Computed values

## Li₂LaLuTe₄ (lithium lanthanum lutetium telluride) (P2/m)
PBEsol results
S-wave velocity of the polycrystalline material: 1.798 km s⁻¹
Debye characteristic temperature from elastic data: 195.0 K

## PtTe (R-3m), -1.6% biaxial strain in the (0001) plane
rVV10 results
remark: without LO-TO splitting
highest optical phonon frequency at Γ: 163 cm-1
observed: PtTe (R-3m): highest zone-centre phonon = 185.1 cm⁻¹ (film, Raman)

## Ga2SeTeS (Cc)
BLYP results
remark: doubtful: it includes the strain energy of another functional's geometry
mixing energy relative to Ga₂SeTe₂ and Ga₂SeS₂ in the Imm2 structure: 18.92 meV/atom

## MoPd3Zn2 (P4/mmm)
PBEsol results
K0: 194 GPa

## NdFeSi3 (Fmm2)
r2SCAN results
mean density of states in a window of roughly ±0.4 eV centred on EF: 0.553 states/eV per atom
DOS spin polarization near EF: 14.80 %
largest local magnetic moment (spin contribution): 3.061 Bohr magnetons

## intermetallic Ag₃Al₅ (Fmm2)
EAM (force field) results
GH: 28.61 GPa
polycrystalline Young's modulus (Hill): 78.57 GPa
Poisson's ratio (Hill): 0.373
longitudinal wave velocity of the polycrystalline aggregate: 4.975 km s⁻¹
S-wave velocity of the polycrystalline material: 2.239 km s⁻¹
Debye characteristic temperature from elastic data: 294.3 K

## InGaSe₃ (indium gallium selenide) (Cc)
PBEsol results
enthalpy of formation: -0.5 eV/atom

## SrHgAsH (P3m1)
HSE06 results
computed direct gap Eg,dir: 0.899 eV